rev-vdW-DF2 predicts that the diamond cubic Si(110) surface (7.7 Å film, hydrogen-capped) has an ionization energy of 4.94 eV.
PBE+D3(BJ) predicts that an As substitutional on S (As_S) (site 2 of 3) in SnHfS3Se [P3m1] (1 in 12) has a lattice constant a of 3.681 Å, a lattice constant c of 11.49 Å, a mean distance from the doped site to its 3 nearest neighbours of 2.685 Å and a change in volume per atom of -1.658 %.
rigid-ion Morse (force field) gives ordered Ge0.5Si0.5O2 [P321] a volume of 18.2 Å³ per atom.
GGA-PBE predicts that neutral antisite Fe on the Ni sublattice (Fe_Ni) in NiFeB2 [Amm2] (24-atom cell, from the pure elements) (remark: doubtful: it includes the strain energy of another functional's geometry) has a formation energy of -0.22 eV.
GGA-PBE predicts that a Si substitutional on P (Si_P) in PbTlPS4 [Pnma] (1 in 4) (remark: doubtful) has a calculated widest gap near the Fermi level of 1.573 eV.
LDA predicts that the C11b NbSi2(001) surface (8.2 Å film) has a mean distance to the nearest neighbour of 2.515 Å, a distance between the film's outermost nuclei of 6.257 Å and a shortest distance between two atoms of 2.501 Å.
GGA-PBEsol predicts that the SnS2(001) surface [Fd-3m] (7.8 Å film) has an ionization energy of 5.99 eV. When SnS2 (2H polytype, hexagonal layered, P-3m1) is measured, the ionisation energy is 6.44 eV (single crystal, (001) face, 300 K, XPS valence band and secondary electron cut-off).
r²SCAN predicts that Pb4MoWO10 [Cm] has an electron effective mass of 1.04 electron masses.